PBEsol run on alpha-Mg3Sb2, +3% biaxial strain in (0001), no Poisson relaxation finished: strain energy per atom = 15.52 meV atom⁻¹, mean in-plane stress σ∥ (positive = tensile) = 3.003 GPa
LDA (VWN) run on B2 LaMg (Pm-3m) finished: near-Fermi-level density of states (DOS, window half-width ≈ 0.2 eV) = 1.078 states/eV per atom, Fermi-surface average of vF = 3.349 10⁵ m/s
PBEsol run on tetragonal Ga2AlBN4 (P-42m) finished: CBM effective mass = 0.29 m₀
PBE run on rhombohedral Sb (R-3m), +2% biaxial strain in the (0001) plane (remark: without LO-TO splitting) finished: highest-frequency Γ mode without LO–TO splitting = 138 cm-1 [observed: unstrained Sb (R-3m): highest zone-centre phonon 155.8 cm⁻¹ (single crystal, 7 K, femtosecond pump-probe reflectivity)]
PBEsol run on rhombohedral CsNbF6 (R-3) finished: cell volume per atom = 18.3 A^3/atom [observed: volume 18.22 Å³/atom (diffraction)]
PBEsol run on 2H-CuInO2 (P63/mmc), at 4 GPa finished: unit cell dimension a = 3.264 Å, unit-cell edge length c = 11.51 Å, mass per unit volume = 6.574 g/cm³, avg. NN distance rNN = 1.901 Å, shortest Cu–neighbor distance in the first coordination shell = 1.813 Å, first-shell Cu bond distance (max.) = 1.813 Å
PBEsol run on antifluorite Na2Se (Fm-3m), at 2 gigapascals finished: calculated minimum direct band gap = 2.193 eV
LDA run on trigonal In2AlN3 (P3m1) finished: hole eff. mass (directional harmonic avg.) = 0.192 m₀
HSE06 run on tetragonal TiSiC2 (P-4m2) finished: calculated band gap Eg = 1.07 eV
PET-MAD-S 1.6 (machine-learned potential) run on orthorhombic AgMo (Cmme) finished: frequency of the lowest Γ-point optical mode (negative values denote imaginary frequencies) = -26.43 cm-1
PBE0@PBE run on B4 MgSe, under biaxial strain of +2% in the (0001) plane finished: calculated band gap Eg = 4.00 eV [observed: unstrained MgSe (zinc blende, F-43m): band gap 4.05 eV (300 K)]
PBEsol run on LiF finished: compression modulus = 75 GPa [observed: bulk modulus 67.1 GPa (NaCl structure, 298 K, adiabatic)]
HSE06@PBE run on rhombohedral AgBiS2 (R-3m) finished: calculated band gap Eg = 1.08 eV [observed: AgBiS2 (phase not stated): band gap 0.9 eV (reflectivity)]
SevenNet-0 (machine-learned potential) run on tetragonal MgZnO2 (I41/amd) finished: formation energy per atom = -2.04 eV atom⁻¹
PW91 run on rhombohedral LiAg (R-3m) finished: near-Fermi-level density of states (DOS, window half-width ≈ 0.4 eV) = 0.278 states/eV per atom
r2SCAN run on cubic Cs2NiF6 (Fm-3m) finished: cell volume per atom = 19.4 A^3/atom
r2SCAN run on ZrHf3N4 (Pm-3m) finished: near-Fermi-level density of states (DOS, window half-width ≈ 0.2 eV) = 0.315 states/eV per atom, GH = 164.3 GPa, isotropic Young's modulus in the Voigt–Reuss–Hill (VRH) scheme = 412.0 GPa, elastic stiffness constant C11 = 596.2 GPa, elastic stiffness constant C12 = 119.6 GPa, elastic stiffness constant C44 = 127.7 GPa
PBE run on hexagonal CdSe (P63/mmc) finished: near-Fermi-level density of states (DOS, window half-width ≈ 0.2 eV) = 0.020 states/eV per atom, ΔE relative to the WZ phase = 176.5 meV atom⁻¹
PBEsol run on trigonal GaBPSb (P3m1) finished: speed of sound (shear waves, polycrystal) = 3.578 km s⁻¹, θD^el = 441.8 K
PBEsol run on RuIrCuPt (P4mm) finished: ρλ figure of merit for basal-plane transport = 6.671 10⁻¹⁶ Ω m², c-axis resistivity–mean free path product = 11.95 10⁻¹⁶ Ω m², VRH Poisson's ratio = 0.275, longitudinal sound speed in the polycrystalline material = 5.306 km s⁻¹, speed of sound (shear waves, polycrystal) = 2.958 km s⁻¹, θD^el = 411.8 K
r2SCAN run on rock salt ScAs, under biaxial strain of +2.4% in the (001) plane finished: c-axis resistivity–mean free path product = 54.14 10⁻¹⁶ Ω m², strain energy per atom = 15.36 meV atom⁻¹, mean in-plane stress σ∥ (positive = tensile) = 4.695 GPa
PBE run on trigonal GaBNP (P3m1), under biaxial strain of -1.5% in the (0001) plane finished: CBM effective mass = 0.24 m₀
PBEsol run on tetragonal RhPtCu2 (P4/mmm) finished: near-Fermi-level density of states (DOS, window half-width ≈ 0.2 eV) = 1.339 states/eV per atom, Fermi-surface average of vF = 2.596 10⁵ m/s, DOS spin polarization near EF = -25.81 %, max. atomic spin moment ms = 0.571 Bohr magnetons
r2SCAN run on AuIn2 (Fm-3m), +2% biaxial strain in the (111) plane finished: ρ(300 K) = 8.9 micro-ohm cm [observed: unstrained AuIn2 (Fm-3m): resistivity 8 μΩ cm (295 K, quoted from Jan et al.)]
r2SCAN+rVV10 run on tetragonal LaRh2Ge2 (I4/mmm) finished: near-Fermi-level density of states (DOS, window half-width ≈ 0.2 eV) = 0.492 states/eV per atom
PW91 run on hexagonal ZrPt3 (P63/mmc), in the ZrNi3 lattice finished: calculated band gap Eg = 0.00 eV
PBE run on InAl2As3 (P3m1) finished: calculated minimum direct band gap = 0.658 eV
PET-OMAD-S (machine-learned potential) run on tetragonal NbMo2 (I4/mmm) finished: elastic stiffness constant C44 = 64.39 GPa, VRH Poisson's ratio = 0.342, longitudinal sound speed in the polycrystalline material = 5.779 km s⁻¹, speed of sound (shear waves, polycrystal) = 2.834 km s⁻¹, θD^el = 376.2 K
HSE06 run on tetragonal YGaN2 (P-4m2), in the InGaN2 lattice finished: calculated band gap Eg = 1.84 eV
rev-vdW-DF2 run on cubic YP (Fm-3m), in the LaP lattice finished: near-Fermi-level density of states (DOS, window half-width ≈ 0.2 eV) = 0.073 states/eV per atom
LDA run on tetragonal Pt2CuAl (I-4m2) finished: cell volume per atom = 13.6 A^3/atom
PBEsol run on cubic ZrTi3N4 (Pm-3m) finished: compression modulus = 286 GPa